compound, space group, case, theory, remark, result, measured
MgSnO3, P4mm, -, PBE+D3(BJ), -, volumetric mass density 4.564 g/cm^3; mean NN distance 2.013 Å; a 3.734 Å; c lattice constant 4.984 Å; mean distance between the tin site and the 5 closest atoms 2.027 Å, -
InGa5Al2N8, #8, -, HSE06@PBE, -, computed smallest valence-to-conduction band gap at the same k-point 2.820 eV, -
Ni8GeSi7, #8, -, MACE-MPA-0 (machine-learned potential), -, enthalpy of formation -0.48 eV per atom, -
Mg3Hf2O7, #36, +1.5% biaxial strain in the (001) plane, r2SCAN, -, a 18.77 Å; lattice parameter b 5.404 Å; c lattice constant 5.391 Å; volumetric mass density 6.583 g/cm^3; mean NN distance 2.028 Å; shortest Hf–neighbor distance in the first coordination shell 2.043 Å, -
orthorhombic GeS, Pnma, -, rev-vdW-DF2, -, computed VBM–CBM gap 1.08 eV, band gap 1.65 eV
BiSbO4 (bismuth antimonate), #14, -, PBEsol, -, mean distance between the antimony site and the 4 closest atoms 1.933 Å, -
Fe2Ni, #164, -, rSCAN, -, DOS within ~0.2 eV of EF 0.922 states/eV per atom; ⟨vF⟩ 3.213 10⁵ m/s; spin polarization near the Fermi level -71.04 %; largest atomic spin magnetic moment 2.855 Bohr magnetons, -
AuInSSe, R3m, at 6 GPa, r2SCAN+D4, -, DOS within ~0.2 eV of EF 0.385 states/eV per atom; ⟨vF⟩ 5.522 10⁵ m/s, -
HfSnSe4, -, nanosheet, HSEsol, "doubtful: the step to a band edge, which was taken from another method's bands, may not hold here", ionization potential (IP) 6.40 eV, -
Mg6CdZnO8, #123, +0.75% biaxial strain in the (001) plane, PET-MAD-S 1.6 (machine-learned potential), -, strain-induced change in total energy 1.040 meV atom⁻¹; ⟨σ∥⟩ (tension positive) 2.188 GPa, -
Nb2CSi, #166, -, PET-MAD-S 1.6 (machine-learned potential), -, V/N 14.1 A^3/atom, -
SrCl2 (strontium chloride), #141, -, PBEsol, -, static relative permittivity 5.3, SrCl2 (Fm-3m): static permittivity 9.19 (298 K)
Mg2SiO4 (magnesium orthosilicate), #227, -, HSE06@PBE, -, computed smallest valence-to-conduction band gap at the same k-point 6.956 eV, Mg2SiO4 (Pnma): optical gap 8.4 eV (optical absorption and reflectivity)
Pd2IrNiGe2, #187, -, PET-OMat-S (machine-learned potential), -, elastic constant C44 33.19 GPa, -
InGaN2, #8, -, r2SCAN, -, V/N 13.4 A^3/atom, -
GaAlAsSb, #156, +2.4% uniaxial strain along [1-100], PBE+D3, -, V/N 27.0 A^3/atom, -
alpha-ferrous sulfate, -, -2.4% uniaxial strain along [100], PBE, -, net magnetization 0.67 Bohr magnetons per atom, -
TiPdNi2Si4, Pm, -, LDA, -, enthalpy of formation -0.52 eV per atom, -
Mg4TiN4, #215, -, PBE, -, V/N 12.9 A^3/atom, -
ZrTiS4, I-4m2, +1% biaxial strain in the (110) plane, PET-OMat-S (machine-learned potential), -, V/N 22.9 A^3/atom, -
In5GaAs6, #6, +1.5% biaxial strain in the (010) plane, PET-OMAD-S (machine-learned potential), -, strain-induced change in total energy 4.066 meV atom⁻¹; ⟨σ∥⟩ (tension positive) 1.552 GPa, -
Ga3AlN4, #6, -1% biaxial strain in the (001) plane, PET-OMAD-S (machine-learned potential), -, V/N 11.0 A^3/atom, -
TlSe-type KInS2, -, on the lattice of TlInS2, PBEsol, -, lowest zone-center optical phonon frequency (negative if imaginary) 74.17 cm⁻¹; average high-frequency dielectric constant 5.132; direction-averaged n(0) 2.265; birefringence (ne − no) 0.317, -
rocksalt lithium chloride, -, -, GW (G₀W₀@PBE), -, computed smallest valence-to-conduction band gap at the same k-point 9.189 eV, "band gap 9.5 eV (NaCl structure, approximate value)"